Calculations on cubic Ba1 Bi1 Hg1 K1 (F-43m, #216) with PET-MAD-S 1.6 (machine-learned potential) yield a bulk modulus of 22 GPa.

Calculations on rhombohedral Ge1 O3 Zr1 (R3m, #160) with rSCAN yield an energy of formation of -2.65 eV per atom.

With HSE, we obtain for Mg2GeSe4 (Fd-3m) (+0.75% biaxial strain in the (001) plane) a volume of 22.9 Å³ per atom.

Calculations on Pd2BiTe (P-6m2) with GGA-PBEsol yield a lowest optical phonon at the zone centre (negative if imaginary) of 87.64 cm⁻¹.

Calculations on rhombohedral In1 Na1 S1 (R-3m, #166) with r²SCAN yield a density of 3.413 g/cm³, a mean distance to the nearest neighbour of 2.594 Å, a lattice constant a of 6.548 Å, a lattice constant c of 26.71 Å and a mean distance from the Na site to its 2 nearest neighbours of 2.532 Å.

With PET-OMat-S (machine-learned potential), we obtain for InAuS (R-3m) an energy of formation of -0.01 eV per atom.

With GGA-PBEsol, we obtain for Ti9O17 (P-1) (+1% biaxial strain in the (010) plane) a density of states within about 0.4 eV of the Fermi level of 0.509 states/eV per atom, an energy relative to the unstrained cell of 2.324 meV/atom and a mean in-plane stress, positive in tension of 3.407 GPa.

Calculations on monoclinic Nb4 Ti1 (C2/m, #12) with PET-OMAD-S (machine-learned potential) yield a volume of 17.3 Å³ per atom.

Calculations on hexagonal Mg1 N2 W1 (P6_3/mmc, #194) (under biaxial strain of -1% in the (0001) plane) with MN12-SX yield a computed smallest direct gap of 2.630 eV.

Calculations on monoclinic Ag5 Ga3 (C2/m, #12) with GGA-PBEsol yield an energy of formation of -0.03 eV per atom.

Experimentally, unstrained Fe3Si (Fm-3m) has a volume of 11.34 Å³/atom (diffraction). Calculations on D03 triiron silicide (-3% uniaxial strain parallel to [111]) with HSE (remark: doubtful) yield a volume of 11.9 Å³ per atom.

Calculations on beta-SnSe (Cmcm) (+2% uniaxial strain along [001], other dimensions held) with rev-vdW-DF2 (remark: doubtful) yield a mean electron mass of 0.20 electron masses.

With DFT-LDA, we obtain for tetragonal Al1 Cu7 (I4/mmm, #139) (remark: doubtful: it includes the strain energy of another functional's geometry) an energy of formation of -0.09 eV per atom.

With SCAN, we obtain for chalcopyrite MgSiAs2 (I-42d) an onset of strong absorption (10 per μm) of 2.621 eV, a reflectance at 589 nm of 31.27 %, a refractive index at 589 nm of 3.537, an extinction coefficient at 589 nm of 0.010, a refractive index at 193 nm of 1.611 and an extinction coefficient at 193 nm of 2.449.

With r²SCAN, we obtain for orthorhombic Ru6 Si5 W1 (Cmmm, #65) a density of states within about 0.4 eV of the Fermi level of 0.645 states/eV per atom, a shear modulus (Hill average) of 91.50 GPa, a Young's modulus (Hill average) of 247.1 GPa, a Poisson's ratio (Hill average) of 0.350, a longitudinal speed of sound in a polycrystal of 6.312 km/s and a transverse speed of sound in a polycrystal of 3.030 km/s.

With HSE06+D3, we obtain for monoclinic C3H3BrN2O3 (P2_1/m, #11) (under biaxial strain of -0.5% in the (100) plane) a volume of 12.2 Å³ per atom.

With HSE06+D3, we obtain for triclinic C20H13Br2N (P-1, #2) (remark: doubtful) a mean electron mass of 4.40 electron masses.

Calculations on cubic Si1 Ti3 (Fm-3m, #225) with HSEsol yield a bulk modulus of 149 GPa.

Calculations on orthorhombic copper zinc germanium sulfide (Ama2, #40) with GGA-PBEsol yield a volume of 18.4 Å³ per atom.

Calculations on hexagonal Cu1 Eu1 (P6_3/mmc, #194) with HSEsol yield a computed band gap of 0.00 eV.

With TASK, we obtain for hexagonal Ni1 Rh3 (P6_3/mmc, #194) (under 8 GPa) a net moment of 0.77 μB per atom.

With GGA-PBEsol, we obtain for tetragonal Ga2 Pb1 Rb2 Sn1 (P4mm, #99) (remark: doubtful) a reflectance at 589 nm of 37.20 % and an extinction coefficient at 589 nm of 1.779.

Calculations on Hf2Mn (I4/mmm) with HSE yield an energy of formation of 0.42 eV per atom.

With GGA-PBEsol, we obtain for hexagonal Mn1 Ni1 Sn1 (P6_3/mmc, #194) (remark: without LO-TO splitting) a top optical phonon of 248 cm⁻¹.

With SevenNet-0 (machine-learned potential), we obtain for monoclinic Co2 Pt1 Si4 Ti1 (Pm, #6) a volume of 13.6 Å³ per atom.

Calculations on α-magnesium sesquicarbide (under 12 GPa) with r²SCAN yield a hole mass (harmonic mean over directions) of 1.155 m_e and a median energy of the optical transitions of 5.253 eV.

With RPA@r²SCAN, we obtain for tetragonal Li1 Na1 O4 W1 (I-4, #82) (remark: doubtful: it includes the strain energy of another functional's geometry) an energy of formation of -2.24 eV per atom.

With r²SCAN, we obtain for Ti2Sn (P63/mmc) (+1.5% uniaxial strain along [11-20]) a density of states within about 0.2 eV of the Fermi level of 0.486 states/eV per atom, an energy relative to the unstrained cell of 2.259 meV/atom and a uniaxial stress, positive in tension of 2.612 GPa.

With r²SCAN, we obtain for orthorhombic Hf2 O8 Ti1 V1 (C222, #21) (ε_biax = +2% in the (100) plane, all other strains zero) a mean distance to the nearest neighbour of 1.985 Å, a shortest distance from V to its first shell of neighbours of 1.973 Å and a longest distance from V to its first shell of neighbours of 1.985 Å.

With mBEEF, we obtain for monoclinic Au1 Cd1 K1 Se2 (P2/c, #13) a hole mass (harmonic mean over directions) of 0.875 m_e.

Calculations on orthorhombic lanthanum diselenide (Pma2, #28) with r²SCAN yield an energy of formation of -2.02 eV per atom.

With GGA-PBEsol, we obtain for RbZnAuTe2 (Cmme) a volume of 32.2 Å³ per atom.